indium gallium phosphide InGaP2 in P3m1, No. 156, P = 0.5 GPa; LDA; theoretical band gap E_g 0.66 eV; vs experiment: Ga0.5In0.5P (alloy, F-43m) at ambient pressure: band gap = 1.9 eV (298 K, direct, disordered, lattice-matched to GaAs, spectroscopic ellipsometry)
RbLiCl2 in P4/nmm, +2.4% uniaxial strain along [001]; r2SCAN; theoretical band gap E_g 5.47 eV
tungsten titanium nitride WTiN in P2/m, No. 10; HSE06; theoretical band gap E_g 0.00 eV
MgLaCuGa2 in I-4m2; r2SCAN; theoretical band gap E_g 0.00 eV
beryllium mercury zinc sulfide Be3Hg2ZnS6 in P3m1, No. 156, biaxially strained by -3.6% in the (0001) plane, cell otherwise fixed; r²SCAN+D4+SOC; theoretical band gap E_g 0.34 eV
Rb2CdF4 in I4/mmm, +0.8% biaxial strain in the (001) plane; r²SCAN+D3(BJ)-ATM; theoretical band gap E_g 4.68 eV
Pb4CdSTe4 in R-3m, +1.6% biaxial strain in the (0001) plane; HSE06; theoretical band gap E_g 1.04 eV
LiScPtSn in F-43m, +1% biaxial strain in the (001) plane; vdW-DF; theoretical band gap E_g 0.73 eV
S5 Se1 Ta1 Zr2 in P3m1, No. 156; HSE06+D3(BJ); theoretical band gap E_g 0.00 eV
Hf2 O1 S1 in P63/mmc, No. 194, in the unit cell of Hf2CS; HSE06; theoretical band gap E_g 0.00 eV
MnCo2Ge in Fm-3m, +0.8% uniaxial strain along [111]; r2SCAN; theoretical band gap E_g 0.00 eV; vs experiment: unstrained MnCo2Ge (L21 Heusler, Fm-3m): band gap = 0 eV (metallic, no gap)
Al1 Ga1 P1 Sb1 in P-4m2, No. 115; PBE0-1/3; theoretical band gap E_g 2.11 eV
Ag-Zn-Al compound Ag2Zn5Al in I4/mmm, No. 139; HSE12s; theoretical band gap E_g 0.00 eV
Zn7Al in Fm-3m; HSE06; theoretical band gap E_g 0.00 eV
scandium yttrium aluminum nitride Sc3Y2Al2N7 in R-3m, No. 166; HSE06; theoretical band gap E_g 1.20 eV
Ge1 Si2 Sn1 in Cm, No. 8, -1.5% [010] uniaxial strain; HSE12s; theoretical band gap E_g 0.37 eV
Cd1 Mg5 S1 Se3 Te2 in Pmm2, No. 25; HSE06; theoretical band gap E_g 0.61 eV
2H-niobium disulfide; HISS; theoretical band gap E_g 0.00 eV; vs experiment: band gap = 0 eV (a metal, no gap)
Mg5Zr3 in I4/mmm; rev-vdW-DF2; theoretical band gap E_g 0.00 eV
sodium lithium strontium oxide Na3LiSr2O4 in Cm, No. 8, -1% (100) biaxial strain; HSE06; theoretical band gap E_g 4.42 eV
cesium lead oxide Cs2PbO3 in Cmc21, No. 36; r²SCAN+rVV10+SOC (remark: doubtful); theoretical band gap E_g 2.12 eV
Cd1 Ge1 Ru3 Si1 in I4/mmm, No. 139, in the unit cell of Ru3ZnSiGe; LDA; theoretical band gap E_g 0.00 eV
Ta-Co-Ru compound Ta2Co3Ru3 in Fmmm, No. 69; WC; theoretical band gap E_g 0.00 eV
ZrPt2S5Se in Cm; r2SCAN; theoretical band gap E_g 0.55 eV